DFT results

At the DFT-r2SCAN level, NaMgIrH6 (F-43m) shows a formation enthalpy of -0.46 eV atom⁻¹.
According to DFT-r2SCAN, MgSi3 (P-3) has a calculated density of 2.19 g/cm^3, an energy above the convex hull of competing phases of 109 meV atom⁻¹ and an atomization energy per atom of 3.90 eV atom⁻¹.
At the r²SCAN+rVV10 level, GeSbBr8 (P-1) shows a calculated density of 4.04 g/cm^3, an energy above the convex hull of competing phases of 14 meV atom⁻¹ and an atomization energy per atom of 2.46 eV atom⁻¹.
At the DFT-HSE06 level, GaAlO3 (Pna2_1) shows a theoretical smallest direct band-gap energy E_g,dir of 5.45 eV. Experiment gives GaAlO3 (alloy, R-3c) a band gap of 6.45 eV (film, XPS energy-loss onset).
At the DFT-r2SCAN level, ScV2Ge (Cmcm) shows a calculated density of 5.64 g/cm^3, an energy above the convex hull of competing phases of 49 meV atom⁻¹, an atomization energy per atom of 4.79 eV atom⁻¹ and a DOS at the Fermi level of 0.67 per eV per atom.
At the DFT-r2SCAN level, Lu2V3Ge4 (Pnma) shows a largest atomic magnetic moment of 1.57 μ_B, a μ_0M_s of 0.00 T and a modulus of the electron spin polarization P(E_F) of 0.00 %.
At the r²SCAN+rVV10 level, AcSbS3 (P2_1) (without spin polarization) shows a calculated density of 5.71 g/cm^3 and an atomization energy per atom of 4.63 eV atom⁻¹.
At the r²SCAN+U level, SrLa2CoO6 (P2_1) (remark: the magnetic order is undecided) shows a largest atomic magnetic moment of 2.98 μ_B, a μ_0M_s of 0.00 T and an energy of the lowest non-ferromagnetic order relative to the ferromagnetic state of 0.0 meV per magnetic atom.
According to DFT-r2SCAN, YbBO3 (R-3c) has a shear modulus of elasticity of 50 GPa and a Young's modulus E of 134 GPa.
At the r²SCAN+U+rVV10 level, Fe4Ta2O9 (C2) shows a volume of 11.2 Å³/atom.
At the DFT-r2SCAN level, CoAgGe (P2_1/m) shows a magnetic moment per atom of 0.00 μB per atom.
At the r²SCAN+rVV10 level, rock-salt MgSe (Fm-3m) shows a shear modulus of elasticity of 48 GPa and a Young's modulus E of 116 GPa.
According to r²SCAN+rVV10, NdTiTe3 (Cmcm) has a calculated density of 6.65 g/cm^3, an energy above the convex hull of competing phases of 332 meV atom⁻¹ and a DOS at the Fermi level of 0.44 per eV per atom.
According to r²SCAN+rVV10, CuAu2TiSe4 (P2_1/m) has a formation enthalpy of -0.51 eV atom⁻¹.
According to r²SCAN+U, CuCd3O4 (Pm) has a calculated density of 6.65 g/cm^3 and an energy above the convex hull of competing phases of 144 meV atom⁻¹.
At the DFT-r2SCAN level, CaAlF5 (Cmcm) shows a formation enthalpy of -3.99 eV atom⁻¹.
According to r²SCAN+rVV10, TaPtTe3 (P2_1/m) has a volume of 26.6 Å³/atom.
At the DFT-r2SCAN level, a Mn2Co3(01-15) slab (R-3m) shows a specific surface energy of 2.34 J/m².
According to DFT-r2SCAN, Sr4HfTiO8 (P4/mbm) has a formation enthalpy of -3.39 eV atom⁻¹.
According to DFT-PBEsol, Fe7Ga4Al4 (P-43m) has a calculated density of 7.09 g/cm^3, an energy above the convex hull of competing phases of 67 meV atom⁻¹ and a DOS at the Fermi level of 0.92 per eV per atom.
According to PBEsol+DMFT at 600 K with a fixed double counting, Ti2TaC3 (Pnma) has a DMFT magnetic-ion character of the band-edge states (lesser of the two edge values, 0 if there is no gap or a broad band defines it) of 0.00 %.
At the DFT-r2SCAN level, Fe3Ni8 (C2/m) shows a shear modulus of elasticity of 96 GPa and a Young's modulus E of 249 GPa.
According to DFT-r2SCAN, Ti3Ag2Ge3 (P2_1/m) has a volume of 16.4 Å³/atom.
At the DFT-r2SCAN level, Tl2MoO6 (Pbca) shows a magnetic moment per atom of 0.00 μB per atom.